{"compound": "Pt2AgCu3Al2", "space_group": "R3m, rhombohedral", "method": "DFT-r2SCAN", "density of states N(E) averaged over approximately EF ± 0.2 eV [states/eV per atom]": 0.278}
{"compound": "C4F6", "space_group": "R-3m, rhombohedral", "system": "at 4.5 GPa", "method": "HSE06+D3", "remark": "doubtful", "orientationally averaged effective hole mass (harmonic average) [m0]": 4.877}
{"compound": "Fe5CoNi", "space_group": "Cm, monoclinic", "system": "-3% biaxial strain parallel to (100)", "method": "PET-OMat-S (machine-learned potential)", "atomic volume [Å³ per atom]": 11.2}
{"compound": "CdZn3Se4", "space_group": "I-42m, tetragonal", "method": "PET-MAD-S 1.6 (machine-learned potential)", "elastic stiffness c44 [GPa]": 34.47, "polycrystalline Poisson's ratio ν (Hill average)": 0.307, "longitudinal sound velocity vl (polycrystalline) [km/s]": 4.117, "polycrystalline shear wave velocity [km/s]": 2.173, "ΘD (elastic) [K]": 250.3}
{"compound": "Co2TaSi2", "space_group": "I4/mmm, tetragonal", "system": "+2.4% biaxial strain parallel to (100)", "method": "TPSS", "density of states N(E) averaged over approximately EF ± 0.2 eV [states/eV per atom]": 0.472}
{"compound": "Ba4Rh2AgAuN2", "space_group": "I4/mmm, tetragonal", "method": "DFT-r2SCAN", "density of states N(E) averaged over approximately EF ± 0.4 eV [states/eV per atom]": 0.398}
{"compound": "cubic Heusler Mn3Ga", "system": "+1% biaxial strain parallel to (111)", "method": "DFT (LDA)", "atomic volume [Å³ per atom]": 11.3}
{"compound": "BaIrO3", "space_group": "P63/mmc, hexagonal", "method": "DFT-r2SCAN", "computed bandgap [eV]": 0.00, "experiment": "BaIrO3 (9R, C2/m): optical gap 0.15 eV (single crystal, approximate, gap opening below the 180 K magnetic transition)"}
{"compound": "V2S5", "space_group": "P21/m, monoclinic", "system": "uniaxial strain ε = +0.5% along [010]", "method": "rev-vdW-DF2", "atomic volume [Å³ per atom]": 19.9}
{"compound": "GaPO4", "space_group": "I41/a, tetragonal", "system": "at 6 GPa", "method": "DFT-PBEsol", "computed bandgap [eV]": 3.74, "experiment": "GaPO4 (P3121) at ambient pressure: band gap 7.1 eV"}
{"compound": "Cu3Ni", "space_group": "P4/mmm, tetragonal", "method": "DFT-PBEsol", "atomic volume [Å³ per atom]": 11.1}
{"compound": "Hf4Te3SeH4I4", "space_group": "R3m, rhombohedral", "method": "DFT-HSE06", "computed bandgap [eV]": 2.08}
{"compound": "C6H3F3", "space_group": "C2/c, monoclinic", "system": "at 2 GPa", "method": "r2SCAN+D3(BJ)-ATM", "atomic volume [Å³ per atom]": 9.5, "experiment": "C6H3F3 (C2/c) at ambient pressure: volume 11.65 Å³/atom (233 K, diffraction)"}
{"compound": "C4H4N8", "space_group": "P21/c, monoclinic", "system": "at 6 GPa", "method": "rVV10", "remark": "doubtful", "electron effective mass m* [m0]": 1.33}
{"compound": "CdHgSeTe", "space_group": "Pmm2, orthorhombic", "system": "+3% biaxial strain parallel to (010)", "method": "PET-MAD-S 1.6+D3(BJ) (machine-learned potential)", "atomic volume [Å³ per atom]": 32.7}
{"compound": "ScIn3AlN5", "space_group": "Imm2, orthorhombic", "method": "DFT-PBEsol", "polycrystalline shear wave velocity [km/s]": 3.105, "ΘD (elastic) [K]": 429.3}